We ran r²SCAN+rVV10 on the (110) surface of As2BaP (space group C2/m) and found that its specific surface energy is 0.57 J/m^2.
When the (11-20) surface of wurtzite gallium(III) arsenide (space group P6_3mc) is calculated with r2SCAN, the specific surface energy is 0.63 J/m^2. Measurements on GaAs (F-43m) find a surface energy of 0.76 J/m² ((110) face, fracture surface energy).
When the (110) surface of CaRu2Ga3 (space group Cmcm) is calculated with r2SCAN, the specific surface energy is 1.42 J/m^2.
When In2TeS2 (space group Cc) (light: lamp, lifetime: 1, gap: HSE06, bands: semilocal) is calculated with a photovoltaic cell's simulation (drift-diffusion, with HSE06's gap and AMSET on r²SCAN's bands), the photovoltaic efficiency η under lamplight is 1.73 %, the Voc under lamp light is 0.12 V, the short-circuit current per unit incident power under lamp illumination is 364 mA/W and the FF under lamp light is 41 %.
When half-Heusler LiMgSb is calculated with the RPA on formation and cohesion (on r²SCAN's orbitals), the cohesive energy E_coh from ACFDT-RPA is 2.56 eV/atom and the formation energy from exact exchange plus RPA correlation (EXX+RPA) is -0.72 eV/atom.
We ran r2SCAN on barium gadolinium palladium phosphide (BaGdPd2P2) (space group P6_3/mmc) and found that its crystal density is 7.23 g cm⁻³, its energy above the convex hull of competing phases is 3 meV/atom, its cohesive energy is 4.73 eV/atom and its electronic density of states at the Fermi level N(EF) is 0.26 per eV per atom.
When CrSe2 (space group P-3m1) is calculated with r²SCAN+rVV10, the largest site-resolved magnetic moment is 2.65 Bohr magnetons, the μ_0M_s is 0.44 T, the Fermi-level spin polarization magnitude is 53 % and the energy of the lowest non-ferromagnetic order relative to the ferromagnetic state is 10 meV per magnetic atom.
We ran r²SCAN+U on CaNiO6Si2 (space group C2/c) and found that its largest site-resolved magnetic moment is 1.73 Bohr magnetons, its μ_0M_s is 0.00 T and its energy of the lowest non-ferromagnetic order relative to the ferromagnetic state is -2 meV per magnetic atom.
When the Hf-Mn-Sn compound HfMn6Sn6 (space group P6/mmm) is calculated with r2SCAN, the largest site-resolved magnetic moment is 3.59 Bohr magnetons, the μ_0M_s is 0.00 T, the Fermi-level spin polarization magnitude is 0.00 % and the energy of the lowest non-ferromagnetic order relative to the ferromagnetic state is -30 meV per magnetic atom. In the lab, it shows an ordered moment of 2.18 μB (powder, for Mn, 2 K, neutron diffraction).
When Ti6IrGa (space group Pm-3) is calculated with r2SCAN, the computed band gap is 0.00 eV.
When the Sc-Co compound Sc5Co (space group C2/m) is calculated with r2SCAN, the E_f is -0.06 eV/atom.
When thorium nickel phosphide (Th2Ni3P4) (space group P-4m2) is calculated with r2SCAN, the E_f is -1.10 eV/atom.
When the V-Ru-In compound V2Ru3In (space group P4/mmm) is calculated with r2SCAN (remark: the magnetic order is undecided), the largest site-resolved magnetic moment is 0.42 Bohr magnetons, the μ_0M_s is 0.10 T, the Fermi-level spin polarization magnitude is 51 % and the energy of the lowest non-ferromagnetic order relative to the ferromagnetic state is 1 meV per magnetic atom.
When Ga2SiSe (space group I-42d) (gap: HSE06, wavelength: 2000, thickness: 500) is calculated with r²SCAN+rVV10 with independent particles and HSE06's gap, where absorption reaches 1 per μm (remark: by direct transitions alone, 0.20 eV above the indirect gap), the photon energy at which the absorption coefficient reaches 1 μm⁻¹ is 1.97 eV.
We ran r2SCAN on SiNCl (space group Pca21) and found that its rigidity modulus is 24 GPa and its elastic modulus (E) is 56 GPa.
We ran r2SCAN on the (110) surface of barium silver scandium oxide (Ba2AgScO4) (space group P4/mmm) and found that its specific surface energy is 0.84 J/m^2.
We ran PBEsol+DMFT at 600 K with a fixed double counting, paramagnetic on titanium vanadium carbide (Ti5VC6) (space group C2/m) and found that its PM-state E_gap (DMFT) is 0.0 eV, its correlation-induced mass enhancement calculated with DMFT is 1.10, its Sommerfeld coefficient γ per formula unit from DMFT is 7.9 mJ/(mol K²), its instantaneous local moment from dynamical mean-field theory is 1.704 Bohr magnetons and its DMFT local moment m_loc on long timescales is 0.09 Bohr magnetons.
We ran r2SCAN on lambda-Fe2W and found that its E_f is 0.13 eV/atom.
When pyroxene-type BiGaO3 is calculated with r²SCAN+rVV10, the bulk modulus B0 is 99 GPa.
When the (01-11) surface of hexagonal lanthana (space group P-3m1) is calculated with r2SCAN, the ionization potential is 5.01 eV.
We ran r²SCAN+rVV10 on SSe7Zn8 (space group F-43m) and found that its net magnetization is 0.00 μB per atom.
When palladium sulfide (Pd3S) (space group Cmcm) is calculated with PBEsol+DMFT at 600 K with a fixed double counting, the spectral weight on magnetic ions normalised to the total at the poorer edge of the DMFT energy gap, assigned 0 if there is no gap or a broad band sets it is 0.00 %.
We ran r2SCAN on perovskite KO3U and found that its largest site-resolved magnetic moment is 0.92 Bohr magnetons, its μ_0M_s is 0.00 T and its energy of the lowest non-ferromagnetic order relative to the ferromagnetic state is -15 meV per magnetic atom. Measurements on KO3U (Pm-3m) find an ordered moment of 0.2 μB (for U, roughly, at a low temperature, by neutron diffraction, on a powder).
We ran r2SCAN on the (21-30) surface of Th-Ni compound ThNi5 (space group P6/mmm) and found that its specific surface energy is 2.21 J/m^2.